DFT results

Compound, Symmetry, Case, Theory, Remark, Result, experiment
YMn2Pb2, "I4/mmm, no. 139", -, DFT-PBEsol, not the ground state, bulk modulus 70 GPa, -
Mg2CuN2, "C2/m, no. 12", -, DFT-PBEsol, -, energy of formation -0.35 eV per atom, -
Li3YSb2, P-3m1, -, DFT (r2SCAN), doubtful: the gap is so narrow that the bands may be crossed or inverted, theoretical band gap 0.05 eV, -
IrGa2, Immm, -, DFT (LDA), -, volume 14.0 Å³ per atom, IrGa2 (Cmcm): volume 15.32 Å³/atom (diffraction)
Sn2S2SeTe, "P3m1, no. 156", -, DFT (LDA), -, density of states within about 0.2 eV of the Fermi level 0.278 states/eV per atom, -
Ta5Ru, "C2/m, no. 12", [010] axis strained uniaxially by -3%, DFT (r2SCAN), -, volume 17.0 Å³ per atom, -
HgPb3S3Se, "Pmmm, no. 47", -, PET-OMAD-S (machine-learned potential), -, lowest optical phonon at the zone centre (negative if imaginary) 10.99 cm⁻¹, -
ferroelectric NaNO2, -, pressure: 5 GPa, DFT-PBEsol, -, longest distance from O to its first shell of neighbours 1.264 Å; change in volume -13.07 %, -